{"formula": "CaZnAgGa", "sg": "F-43m", "xc": "DFT (LDA)", "volume [Å³ per atom]": 17.9}
{"formula": "wurtzite MgTe", "sg": "P63mc", "case": "at 1 GPa", "measured": "MgTe (P63mc) at ambient pressure: volume = 32.42 Å³/atom (diffraction)", "xc": "DFT-PBEsol", "volume [Å³ per atom]": 32.5}
{"formula": "Mg3Zn2Se2Te3", "sg": "R3m", "xc": "PET-OMat-S (machine-learned potential)", "volume [Å³ per atom]": 29.7}
{"formula": "Hg4SSe2Te", "sg": "P4/mmm", "xc": "PET-OMat-S (machine-learned potential)", "volume [Å³ per atom]": 25.3}
{"formula": "In2GaAlAs3P", "sg": "Cm", "case": "(001) in-plane biaxial strain of +2%", "xc": "r2SCAN+SOC", "volume [Å³ per atom]": 25.4}
{"formula": "Ta4SiC2As", "sg": "P-6m2", "xc": "HISS+SOC", "volume [Å³ per atom]": 13.7}
{"formula": "BaZnSbH", "sg": "P3m1", "xc": "AM05", "volume [Å³ per atom]": 22.8}
{"formula": "IrCoCuAl", "sg": "F-43m", "xc": "DFT-HSE06", "volume [Å³ per atom]": 12.9}
{"formula": "Zr4CN3", "sg": "P2/m", "xc": "WC", "volume [Å³ per atom]": 12.2}
{"formula": "KSrHgAs", "sg": "F-43m", "xc": "PET-MAD-S 1.6 (machine-learned potential)", "volume [Å³ per atom]": 29.8}
{"formula": "ordered Ba0.5Ca0.5S", "sg": "R-3m", "case": "(0001) in-plane biaxial strain of +0.8%", "xc": "DFT-r2SCAN", "volume [Å³ per atom]": 28.1}
{"formula": "Mg3RhCu2", "sg": "P-3m1", "xc": "DFT-r2SCAN", "volume [Å³ per atom]": 15.0}